DFT results

With PBEsol, we obtain for defect chalcopyrite CdIn₂Te₄ a theoretical band gap of 0.78 eV. Experiment gives it a band gap of 1.15 eV (indirect).
With HSE06, we obtain for ScAlSi₂O₇ (space group #5) ((100) plane strained biaxially by +1.5%, remaining dimensions unchanged) a theoretical band gap of 6.42 eV.
Calculations on a sheet of MoO3 (+1.5% biaxial strain in its plane) with HSE06 yield a theoretical band gap of 3.14 eV.
With PBE, we obtain for NiAs-type AlP (space group P63/mmc) (-0.5% biaxial strain in the (0001) plane) a theoretical band gap of 0.00 eV. When unstrained AlP (cubic, F-43m) is measured, the band gap is 2.42 eV.
Calculations on WP (space group P63/mmc) (at 10 GPa) with AM05 yield a theoretical band gap of 0.00 eV. In experiments on WP (B31, Pnma) at ambient pressure, the band gap is 0 eV (a metal, no gap).
With PBEsol, we obtain for HgIn (space group #166) (lattice fixed to that of TlIn) a theoretical band gap of 0.00 eV. Measurements on unstrained HgIn (R-3m) find a band gap of 0 eV (a metal, no gap).
With PBE, we obtain for Zn₃TeO₆ (space group #146) a theoretical band gap of 1.25 eV.
With GW (G0W0@PBEsol), we obtain for ScTaO₄ (space group #7) (at 12 GPa) a theoretical band gap of 5.03 eV.
Calculations on TaNbP2 (space group Imm2) (+2% biaxial strain in the (100) plane) with PBE yield a theoretical band gap of 0.00 eV.
With HSE06@PBE, we obtain for rock-salt MgO (+2% uniaxial strain parallel to [111]) a theoretical band gap of 6.30 eV. In the lab, unstrained MgO (Fm-3m) shows a band gap of 7.8 eV.
With PBE, we obtain for LiBiGe₂O₆ (space group #123) (at 9 GPa) a theoretical band gap of 1.11 eV.
Calculations on HfN (space group #194) (-0.5% biaxial strain parallel to (0001)) with PW91 yield a theoretical band gap of 0.00 eV. When unstrained HfN (Fm-3m) is measured, the band gap is 0 eV (a metal, no gap).